We ran r2SCANh on Nd2Zr2O7 (neodymium zirconate) (space group Fd-3m) and found that its Debye temperature is 539 K. In the lab, it shows a Debye temperature of 514 K (pyrochlore, powder, calorimetric, heat capacity).
When rock salt sodium fluoride (space group Fm-3m) is calculated with r2SCANh, the Debye temperature is 508 K. Measurements on it find a Debye temperature of 492 K (NaCl structure, 298 K, from elastic constants).